DFT results

crystal; symmetry; case; theory; remark; result; measured
CaSn2O5; Cmcm; -; DFT-r2SCAN; -; "lattice thermal conductivity κa at 300 K from r2SCAN BTE calculations 5.13 W/m·K; BTE-calculated b-direction phonon thermal conductivity κph at 300 K in r2SCAN 4.08 W/m·K; lattice thermal conductivity along the c axis at 300 K (BTE, r2SCAN) 4.37 W/m·K; Λ50 at 300 K (phonon BTE, r2SCAN) 14.4 nm; directionally averaged lattice thermal conductivity κl at 300 K for a monoisotopic composition (Peierls–Boltzmann equation, r2SCAN) 4.56 W/m·K; four-phonon contribution to the total scattering rate of heat-carrying phonons at 300 K (BTE, r2SCAN) 20.9 %"; -
Sr6NiIn2; P-62m; -; DFT-r2SCAN; -; "G 9 GPa; tensile modulus 23 GPa"; -
SbTe4; C2/m; -; r²SCAN, from the Fermi surface; -; average plasma frequency (r2SCAN) 4.69 eV; -
Cd2GeSiAs4; I-4; -; r²SCAN+rVV10; -; "lattice thermal conductivity κa at 300 K from r2SCAN BTE calculations 7.11 W/m·K; BTE-calculated b-direction phonon thermal conductivity κph at 300 K in r2SCAN 7.11 W/m·K; lattice thermal conductivity along the c axis at 300 K (BTE, r2SCAN) 6.40 W/m·K; Λ50 at 300 K (phonon BTE, r2SCAN) 215.3 nm; directionally averaged lattice thermal conductivity κl at 300 K for a monoisotopic composition (Peierls–Boltzmann equation, r2SCAN) 6.97 W/m·K; four-phonon contribution to the total scattering rate of heat-carrying phonons at 300 K (BTE, r2SCAN) 14.8 %"; -
KPrSnSe3; P3m1; -; r²SCAN+rVV10; 4f moments left out; net magnetization 0.00 μB/atom; -
SiO2; I-4; -; DFT-r2SCAN; without LO-TO splitting; top zone-centre optical mode 1224 1/cm; SiO2 (P42/mnm): highest zone-centre phonon 966.2 cm⁻¹ (Raman)
LuYGaSbO7; P4122; -; DFT-r2SCAN; -; net magnetization 0.00 μB/atom; -
Ga2CN; P-4m2; -; DFT-r2SCAN; -; "G 85 GPa; tensile modulus 217 GPa"; -
BaBe2As2; I4/mmm; -; r²SCAN+rVV10; -; K0 66 GPa; -
AgGaSi2As4; I-4; -; DFT-r2SCAN; -; "volumetric mass density 4.96 g/cc; signed distance to the hull of all other phases (positive above) 52 meV per atom; atomization energy per atom 3.45 eV atom⁻¹"; -
CaScGaO4; Pnma; wavelength: 193, thickness: 2000, diameter: 80, bias: 5, gap: HSE06, bands: semilocal; a photodiode's simulation (drift-diffusion, with HSE06's gap and AMSET on r²SCAN's bands); -; "photodetector bandwidth 2.31 GHz; QE (λ = 193 nm) 100 %; bandwidth-efficiency product 2.31 GHz; photocurrent density at saturation 346.5 A/cm²"; -
DyNiGa4; Cmcm; -; DFT-r2SCAN; -; "vF (rms) 7.07 10⁵ m/s; ratio of the second-smallest to the smallest plasma frequency 1.4"; -